Computed values

With PBEsol, we obtain for orthorhombic Lu3AlO6 (space group Cmc2_1, no. 36) ((100) plane strained biaxially by +2.4%) an average volume per atom of 12.7 Å^3/atom. Calculations on triclinic C3H6N8 (space group P-1, no. 2) (P = 0.5 GPa) with r2SCAN (remark: doubtful) yield a harmonic average of the effective mass of holes over crystal directions of 2.615 m_e. Calculations on triclinic CdGaAlSe3Te (space group P1, no. 1) with PBEsol yield a static dielectric constant ε0 of 10.6. With optB88-vdW, we obtain for orthorhombic AuGe4 (space group Ccce, no. 68) an electronic density of states near the Fermi level (within about 0.2 eV) of 0.401 states/eV per atom. With HSE06+D3(BJ), we obtain for monoclinic LiH2I (space group P2_1/m, no. 11) ((001) plane strained biaxially by -0.75%) a calculated minimum vertical band gap of 5.838 eV. With HSE06, we obtain for tetragonal AgCuHgGeS4 (space group I-4, no. 82) (ε_[100] = -2%, uniaxial) an average volume per atom of 21.6 Å^3/atom. Calculations on orthorhombic Ni3Li3Ga2 (space group Pmmm, no. 47) with r2SCAN (remark: without LO-TO splitting) yield a top zone-centre optical mode of 493 cm⁻¹. Calculations on monoclinic CuAgSbO3 (space group Pc, no. 7) with PBEsol (remark: doubtful) yield a static dielectric constant ε0 of 18.5. With LMBJ, we obtain for Mg2CdZn2Se5 (space group I-4m2) an electron effective mass of 0.22 m_e. Calculations on ZrSeTe (space group I212121) (+0.5% uniaxial strain along [010]) with GW (G₀W₀@HSE06) yield a calculated VBM–CBM gap of 2.27 eV. With HSE06, we obtain for hexagonal TiPo (space group P6_3/mmc, no. 194) a calculated VBM–CBM gap of 0.00 eV. With WC, we obtain for rhombohedral Co5In2Ni (space group R3m, no. 160) (in the Co5Pd2Ni lattice) a calculated VBM–CBM gap of 0.00 eV. With HSE06+D3(BJ), we obtain for triclinic C16H4Cl4N4 (space group P-1, no. 2) (+1% (010) biaxial strain, out-of-plane dimension fixed) (remark: doubtful) a harmonic average of the effective mass of holes over crystal directions of 1.326 m_e. Calculations on monoclinic C6H10Te6 (space group C2, no. 5) (P = 6 GPa) with LDA yield an electronic density of states near the Fermi level (within about 0.4 eV) of 0.165 states/eV per atom. Calculations on tetragonal Mg2LiAlSe4 (space group I-42m, no. 121) with HSE06 yield an average volume per atom of 24.8 Å^3/atom. With SG4, we obtain for orthorhombic tellurium (space group Pnnm, no. 58) (remark: doubtful: the gap is so narrow that the bands may be crossed or inverted) a calculated minimum vertical band gap of 0.552 eV. When Te (P3221) is measured, the band gap is 0.33 eV (single crystal, 10 K, absorption edge fitted with exciton theory). With r2SCAN, we obtain for Co3AgCu4 (space group Cm) a formation energy from the elements of 0.22 eV atom⁻¹. With OFR2, we obtain for hexagonal SrCoNi4 (space group P-6m2, no. 187) (in the SrPtNi4 lattice) a magnetization M of 0.62 Bohr magnetons per atom. Calculations on C2H6N10S2 (space group P-1) with MACE-MPA-0+D3(BJ) (machine-learned potential) yield an average volume per atom of 11.6 Å^3/atom. Calculations on tetragonal KLiCrO4 (space group I-4, no. 82) ((001) plane strained biaxially by +2%) with HSE06 yield a calculated minimum vertical band gap of 4.694 eV, a strain energy of 1.254 meV/atom and a mean in-plane stress σ∥ (positive = tensile) of 0.657 GPa. With PBEsol, we obtain for tetragonal TiTaNiAl5 (space group P4/mmm, no. 123) an electronic density of states near the Fermi level (within about 0.2 eV) of 0.737 states/eV per atom, a DOS spin polarization near EF of 24.43 %, a VRH shear modulus G of 76.68 GPa, a Young's modulus (Voigt–Reuss–Hill average) of 192.8 GPa, an elastic stiffness coefficient c11 of 201.7 GPa and an elastic stiffness coefficient c12 of 129.7 GPa. With r2SCAN+rVV10, we obtain for RhGa2Al6 (space group P-62m) an electronic density of states near the Fermi level (within about 0.2 eV) of 0.245 states/eV per atom. Calculations on tetragonal Cu6AlGe (space group P4/mmm, no. 123) (in the Cu6InGe lattice) with r2SCAN yield a mean nearest-neighbour (NN) spacing of 2.639 Å and a mean distance d_avg of the 12 nearest atoms from the Al site of 2.640 Å. Calculations on monoclinic MgSnS3 (space group C2/c, no. 15) with TASK yield a calculated VBM–CBM gap of 2.12 eV.